Calculated properties

We ran GW (G0W0@HSE06) on InAlPAs (Pmm2) and found that its computed VBM–CBM gap is 2.13 eV.
We ran evGW@r²SCAN on BiF3 (bismuth(III) fluoride) (Cmcm) and found that its computed VBM–CBM gap is 7.91 eV.
When Tl2GeTe (I-42d) is calculated with r²SCAN, the computed VBM–CBM gap is 0.00 eV.
We ran LDA on TiAg5 (Cmmm) and found that its computed VBM–CBM gap is 0.00 eV.
We ran HSE on CoCu3Al3 (R3m) and found that its computed VBM–CBM gap is 0.00 eV.
We ran HSE03 on Sc2GaAl3 (R-3m) and found that its computed VBM–CBM gap is 0.00 eV.
When HfCo6Ge6 (P6/mmm) (-0.8% (10-10) biaxial strain) is calculated with r²SCAN+rVV10, the computed VBM–CBM gap is 0.00 eV.
We ran rev-vdW-DF2 on W4SeTe7 (Pm) (+1.6% axial strain in the [100] direction) and found that its computed VBM–CBM gap is 0.72 eV.
We ran mTASK on MgPd4Ag4 (I4/mmm) (+1.5% (110) biaxial strain) and found that its computed VBM–CBM gap is 0.00 eV.
When Ca2MnO3 (Immm) is calculated with DD-r²SCANH, the computed VBM–CBM gap is 5.04 eV.
When Bi2WO6 (bismuth tungsten oxide) (Aea2) (+2% (100) biaxial strain) is calculated with r²SCAN, the computed VBM–CBM gap is 2.73 eV.
Experiment gives unstrained Ba0.5Sr0.5Nb2O6 (alloy, P4bm) a band gap of 3.4 eV (indirect, with tail to 2.6 eV, photoelectrolysis quantum efficiency). When BaSrNb4O12 (SBN50) (P2/m) (+2.4% biaxial strain parallel to (100), zero out-of-plane strain) is calculated with BEEF-vdW, the computed VBM–CBM gap is 2.53 eV.
We ran vdW-DF3-opt2 on Cu5Ge (R32) (+1.5% uniaxial strain along [11-20], other dimensions held) and found that its computed VBM–CBM gap is 0.00 eV.
When NbMn2Fe (P4/mmm) is calculated with GGA-PBEsol, the computed VBM–CBM gap is 0.00 eV.
Experimentally, CuPS3 (P42/mnm) has a band gap of 2.2 eV (298 K, UV-vis diffuse reflectance). We ran LDA on CuPS3 (P4_2/mnm) and found that its computed VBM–CBM gap is 1.27 eV.
When KLiCd3O4 (Cm) (on the lattice of KLiZn3O4) is calculated with evGW@r²SCAN, the computed VBM–CBM gap is 2.50 eV.
When SiC (4H, P63mc) is measured, the band gap is 3.23 eV (indirect). We ran HSE on SiC (carborundum) (P3m1) and found that its computed VBM–CBM gap is 2.67 eV.
We ran WC on NiAl2S4 (C2/m) (remark: not the ground state; doubtful) and found that its computed VBM–CBM gap is 0.00 eV.
When Ga2AlN2Sb (P6_3mc) (at 1.5 GPa) is calculated with r²SCAN+rVV10, the computed VBM–CBM gap is 0.00 eV.
When CaPt2Au4 (I4/mmm) (+2.4% axial strain in the [110] direction) is calculated with HSE, the computed VBM–CBM gap is 0.00 eV.
We ran revTPSS on Y2SeO6 (I-42m) and found that its computed VBM–CBM gap is 3.76 eV.
When Pb7S3Se3Te (R3m) (-2% (0001) biaxial strain) is calculated with GGA-PBEsol, the computed VBM–CBM gap is 0.00 eV.
When In3Bi3Se7S (R3m) (+1.5% (11-20) biaxial strain) is calculated with r²SCAN, the computed VBM–CBM gap is 0.00 eV.
When SnC2N2Te2 (P-1) is calculated with DD-r²SCANH, the computed VBM–CBM gap is 2.55 eV.